First-principles data

N3 O1 S2 Sc6 (C2/m) by HSE -> calculated band gap 0.00 eV
monoclinic hafnium(IV) oxide by AM05 -> volume 11.4 Å³ per atom [lab value: volume 11.53 Å³/atom (diffraction)]
Sc<sub>6</sub>Sn<sub>2</sub>N (scandium tin nitride) (P-3m1) by MACE-MPA-0 (machine-learned potential) -> formation energy -0.85 eV per atom
Be2 S1 Se4 Zn3 (R3m) by r²SCAN -> formation energy -0.88 eV per atom
intermetallic Hf<sub>2</sub>MoIn (P4/mmm), pressure: 6 GPa by GGA-PBEsol (remark: without LO-TO splitting) -> highest zone-center phonon frequency 206 cm⁻¹
RbLiSnCl<sub>6</sub> (rubidium lithium tin chloride) (P312) by r²SCAN -> lowest optical phonon at the zone centre (negative if imaginary) 49.83 cm⁻¹, mean electronic relative permittivity 2.540, long-wavelength refractive index (mean over directions) 1.594, birefringence (extraordinary less ordinary index) -0.073
lead disulfide (Pa-3) by BEEF-vdW -> calculated band gap 1.06 eV
Au (Fm-3m) by r²SCAN -> electron-phonon coupling constant λ 0.211, electrons' mean free path at 300 K 30.58 nm [lab value: electron–phonon coupling constant 0.13 (femtosecond pump-probe reflectivity)]
YLuHgO<sub>2</sub> (yttrium lutetium mercury oxide) (I4mm) by MACE-MPA-0 (machine-learned potential) (remark: doubtful: it relaxed to a cell whose proportions differ from the given one's by over 8%) -> lowest optical phonon at the zone centre (negative if imaginary) 47.34 cm⁻¹
chromium diarsenide (P-6m2) by BEEF-vdW (remark: without LO-TO splitting) -> highest zone-center phonon frequency 325 cm⁻¹
Be1 S1 Te1 Zn1 (R3m), [0001] axis strained uniaxially by +1.6% by PBEsol on HSE06 bands+SOC -> electron mobility at 300 K (mean over directions) 122.1 cm²/(V s), electron mobility at 300 K (along the stress) 163.3 cm²/(V s), electron mobility at 300 K (across the stress, on average) 101.5 cm²/(V s), hole mobility at 300 K (mean over directions) 186.8 cm²/(V s), hole mobility at 300 K (along the stress) 58.11 cm²/(V s), hole mobility at 300 K (across the stress, on average) 251.1 cm²/(V s)
CdZn<sub>4</sub>O<sub>5</sub> (cadmium zinc oxide) (C2/m) by HSE -> calculated band gap 2.12 eV
Al2 Cu2 S3 Te1 (C2) by HSE -> calculated band gap 2.40 eV
Ti2CSi (P63/mmc) by r²SCAN (remark: without LO-TO splitting) -> highest zone-center phonon frequency 631 cm⁻¹
CsScTe<sub>2</sub> (cesium scandium telluride) (R3m) by PET-OMat-S+D3(BJ) (machine-learned potential) -> lowest optical phonon at the zone centre (negative if imaginary) 56.31 cm⁻¹, mean lattice thermal conductivity at 300 K 2.136 W/(m K), lattice thermal conductivity across the c axis at 300 K 2.350 W/(m K), lattice thermal conductivity along the c axis at 300 K 1.709 W/(m K), mean lattice thermal conductivity at 300 K with a single isotope of each element 2.151 W/(m K)
As1 Na2 P1 S4 (P1) by GGA-PBEsol -> mean electronic relative permittivity 5.770, long-wavelength refractive index (mean over directions) 2.402